[r²SCAN] TaSi4C3Ge2 [Cm, monoclinic] (remark: without LO-TO splitting): top optical phonon = 874 cm⁻¹
[LDA] chromium germanide CrGe4 [Im-3m, cubic] (remark: without LO-TO splitting): top optical phonon = 340 cm⁻¹
[GGA-PBEsol] Ca-Cu-Au-Ga compound Ca4Cu3AuGa2 [Cm, monoclinic], +2% biaxial strain in the (001) plane, other dimensions held (remark: without LO-TO splitting): top optical phonon = 199 cm⁻¹
[rVV10] NOIF4 [I4cm, tetragonal], at 3 GPa (remark: without LO-TO splitting): top optical phonon = 2149 cm⁻¹
[GGA-PBEsol] MgSiO3 [R3c, rhombohedral], at 4.5 GPa (remark: without LO-TO splitting): top optical phonon = 855 cm⁻¹ [measured: MgSiO3 (R-3) at ambient pressure: highest zone-centre phonon = 802 cm⁻¹ (powder, 293 K, Raman spectroscopy)]
[GGA-PBEsol] Al3BN4 [P-43m, cubic], at 1.5 GPa (remark: without LO-TO splitting): top optical phonon = 762 cm⁻¹
[GGA-PBEsol] CsRb3K2As2 [P3m1], at 3 GPa (remark: without LO-TO splitting): top optical phonon = 164 cm⁻¹
[GGA-PBEsol] Co2CaGeP [I4mm, tetragonal] (remark: without LO-TO splitting): top optical phonon = 385 cm⁻¹
[r²SCAN] Li7TaO6 [R3] (remark: without LO-TO splitting): top optical phonon = 757 cm⁻¹
[GGA-PBEsol] scheelite VScO4 (remark: without LO-TO splitting): top optical phonon = 822 cm⁻¹ [measured: highest zone-centre phonon = 826.1 cm⁻¹ (powder, Raman)]
[GGA-PBEsol] Sc-Co-Zn compound ScCo4Zn [F-43m, cubic], +4.5% uniaxial strain along [111], other dimensions held (remark: without LO-TO splitting): top optical phonon = 350 cm⁻¹
[GGA-PBEsol] SrBr2 [P42/mnm] (remark: without LO-TO splitting): top optical phonon = 145 cm⁻¹
[SevenNet-l3i5 (machine-learned potential)] Pb5CdS6 [P-3m1] (remark: without LO-TO splitting): top optical phonon = 241 cm⁻¹
[r²SCAN+D3(BJ)] SnNI [P4/nmm, tetragonal] (remark: without LO-TO splitting): top optical phonon = 646 cm⁻¹
[r²SCAN+D3(BJ)] ZrHf4S9Te [P3m1, trigonal], -1.5% uniaxial strain along [11-20] (remark: without LO-TO splitting): top optical phonon = 355 cm⁻¹
[HSE] MgZnCdS3 [P1] (remark: without LO-TO splitting): top optical phonon = 350 cm⁻¹